{"formula": "hcp Rh", "sg": "P6_3/mmc, No. 194", "case": "P = 12 GPa", "xc": "r²SCAN+rVV10", "near-Fermi-level density of states (DOS, window half-width ≈ 0.2 eV) [states/eV per atom]": 1.501, "polarization-averaged intraband plasma energy [eV]": 8.868, "basal-plane Drude plasma energy ħω_p [eV]": 8.318, "c-axis Drude plasma frequency [eV]": 9.877, "⟨ρλ⟩ (orientational average) [10⁻¹⁶ Ω m²]": 3.588, "basal-plane ρλ [10⁻¹⁶ Ω m²]": 4.406, "experiment": "Rh (Fm-3m): product of resistivity and mean free path = 4.5 10⁻¹⁶ Ω m² (film, by Fuchs' model, Fuchs-Sondheimer fit of resistivity against thickness); Rh (Fm-3m) at ambient pressure: plasma energy = 5.19 eV (from infrared Drude fit, optical), plasma energy = 4.16 eV (from infrared Drude fit, optical)"}
{"formula": "hexagonal WSi2", "sg": "P6_222, No. 180", "case": "uniaxial [11-20] strain of -0.8%", "xc": "DFT-r2SCAN", "remark": "without LO-TO splitting", "highest Γ-point phonon frequency [1/cm]": 423, "experiment": "WSi2 (I4/mmm): highest zone-centre phonon = 450 cm⁻¹ (film, Raman scattering)"}
{"formula": "K2AlO2F", "sg": "P-3m1", "xc": "BEEF-vdW", "heat of formation [eV per atom]": -2.40}
{"formula": "ordered Si0.75Ge0.25", "sg": "Fm-3m, No. 225", "xc": "HSE03", "remark": "doubtful: the k-mesh, or the interpolation on it, may be too coarse", "near-Fermi-level density of states (DOS, window half-width ≈ 0.2 eV) [states/eV per atom]": 0.436, "mean Fermi velocity ⟨v_F⟩ [10⁵ m/s]": 16.17}
{"formula": "strontium bismuth niobium oxide (Sr2BiNbO6)", "sg": "C2/m, No. 12", "xc": "optB86b-vdW", "remark": "doubtful: it includes the strain energy of another functional's geometry", "heat of formation [eV per atom]": -2.66}
{"formula": "MoLi3O3F3", "sg": "R3, No. 146", "xc": "DFT-HSE06", "calculated smallest valence-to-conduction band gap at the same k-point [eV]": 5.753}
{"formula": "hafnium tin oxide (HfSnO4)", "sg": "P2/c, No. 13", "xc": "DFT-PBEsol", "calculated smallest valence-to-conduction band gap at the same k-point [eV]": 3.372}
{"formula": "cobalt iridium silicide (Co2IrSi3)", "sg": "P4/mmm, No. 123", "xc": "DFT-HSE06", "lowest zone-center optical phonon frequency (negative if imaginary) [1/cm]": 84.78}
{"formula": "ScLu3Se3O4", "sg": "Amm2, No. 38", "xc": "DFT-HSE06", "remark": "doubtful: the k-mesh, or the interpolation on it, may be too coarse", "calculated smallest valence-to-conduction band gap at the same k-point [eV]": 1.363}
{"formula": "cadmium palladium arsenide (CdPd5As)", "sg": "P4/mmm, No. 123", "xc": "DFT-HSE06", "heat of formation [eV per atom]": -0.57}
{"formula": "lanthanum vanadium oxide (LaVO4)", "sg": "I4_1/a, No. 88", "case": "P = 1.5 GPa", "xc": "DFT-PBEsol", "remark": "without LO-TO splitting", "highest Γ-point phonon frequency [1/cm]": 841, "experiment": "LaVO4 (monazite, P21/c) at ambient pressure: highest zone-centre phonon = 881 cm⁻¹ (infrared)"}
{"formula": "Fe-Au compound FeAu", "sg": "P4/nmm, No. 129", "xc": "OFR2", "remark": "doubtful: it includes the strain energy of another functional's geometry", "heat of formation [eV per atom]": 0.08}
{"formula": "hexagonal TaB2", "case": "biaxial ε_∥ = +2.4%, (10-10) plane", "xc": "DFT-PBEsol", "remark": "doubtful; without LO-TO splitting", "highest Γ-point phonon frequency [1/cm]": 814}
{"formula": "zinc gallium selenide (Zn3Ga2Se6)", "sg": "R3, No. 146", "case": "uniaxial [0001] strain of +2%", "xc": "DFT-r2SCAN", "average volume per atom [Å^3/atom]": 24.2}
{"formula": "HfPdGa2", "sg": "P4/mmm", "xc": "DFT-r2SCAN", "lowest zone-center optical phonon frequency (negative if imaginary) [1/cm]": 97.59, "phonon-limited in-plane resistivity ρ_ab at room temperature [micro-ohm cm]": 18.85, "ρ_c (phonon-limited, 300 K) [micro-ohm cm]": 23.00, "electron-phonon interaction constant lambda": 0.546, "electronic mean free path at room temperature [nm]": 5.805}
{"formula": "Mg-Co-Sn compound Mg2CoSn", "sg": "P6_3/mmc, No. 194", "xc": "r²SCAN+SOC", "near-Fermi-level density of states (DOS, window half-width ≈ 0.2 eV) [states/eV per atom]": 0.556}